First-principles data

According to r2SCAN, BaHg2P2 (P-3m1) has a net spin moment of 0.00 Bohr magnetons per atom.

According to r2SCAN, allabogdanite (diiron phosphide) has a largest atom-resolved magnetic moment of 2.72 Bohr magnetons, a magnetization of 1.07 T, an unsigned degree of spin polarisation at EF of 50 % and a min(E_non-FM) − EFM of 125 meV per magnetic atom. In the lab, Fe2P (P-62m) shows an ordered moment of 2.2 μB (for Fe, the largest, at the site with five P neighbours, by neutron diffraction) and a net moment of 0.98 μB/atom (by magnetisation measurements, on a single crystal).

According to r²SCAN+rVV10, Cs3(PF6)2I (R-3c) has a net spin moment of 0.00 Bohr magnetons per atom.

According to HSE06, TiGeO4 (I-4m2) has a computed band gap of 4.03 eV.

According to r²SCAN+rVV10, emplectite BiCuS2 has a mh* along the heaviest direction of 3.82 mₑ, a vertical energy spacing from the valence band edge to the next band below of 0.05 eV, a minimum interband spacing to the next-higher band over near-edge electron states of 0.00 eV, a minimum splitting between the top two valence bands near the VBM of 0.00 eV and a largest effective mass of either carrier type along any direction of 3.82 mₑ.

At the r2SCAN level, HfPdAs (P-62m) shows a Fermi-surface variation of the superconducting energy gap Δ calculated with r2SCAN of 46 %, a r2SCAN superconducting coherence length in the clean limit of 50 nm, a defect-free London length λL with the r2SCAN functional of 98 nm, a λ⟨ω²⟩ (r2SCAN) of 121 meV² and an ωln of 9.9 meV.

According to r2SCAN, Li6NiSi2 (P3m1) has a volume per atom of 13.1 A^3/atom.

At the r2SCAN level, Nb4FeSi (P4/mcc) shows a largest atom-resolved magnetic moment of 1.86 Bohr magnetons, a magnetization of 0.00 T, an unsigned degree of spin polarisation at EF of 0.0 % and a min(E_non-FM) − EFM of -19 meV per magnetic atom.

At the an optimally tuned hybrid with spin-orbit coupling level, defect chalcopyrite cadmium indium telluride shows a computed band gap of 1.59 eV. In the lab, it shows a band gap of 1.27 eV (optical absorption).

At the r2SCAN level, HgSc2O4 (Fd-3m) shows an electron effective mass m* of 0.30 mₑ.

According to r2SCAN, AlB4O6N (P63mc) has an E_form of -2.56 eV/atom.

At the a calculation of effective masses (r²SCAN on HSE06's structure, without spin-orbit coupling) level, Ac2ZnO4 (I4/mmm) shows an average effective mass of holes with the r²SCAN functional of 0.71 mₑ, a m*_DOS,e of 0.51 mₑ, a smallest principal value of the conduction-band effective mass tensor of 0.44 mₑ, a maximum directional electron effective mass of 0.72 mₑ, a vertical energy gap from the conduction band edge to the next band up of 1.51 eV and a m*_DOS,h of 2.11 mₑ.

At the rev-vdW-DF2 level, Y2O2S (yttrium oxysulphide) (P63/mmc) shows a theoretical density of 4.89 g/cm3 and an E_hull (compound itself excluded from the hull) of 11 meV atom⁻¹. As measured, Y2O2S (hexagonal, P-3m1) has a density of 4.9 g/cm³.

According to PBEsol, for the best-conducting or the mean polarisation, Sr2Cu2Hg (R-3m) (wavelength: 555, thickness: 10) has a first plasmon energy Ep (best-conducting or mean polarisation) of 6.25 eV.

According to r2SCAN, MgB8O6 (P-3) has a computed Eg^dir of 3.69 eV.

At the r²SCAN+rVV10 level, K3Be4(P3O10)(PO4)2 (P21212) shows a volume per atom of 13.7 A^3/atom.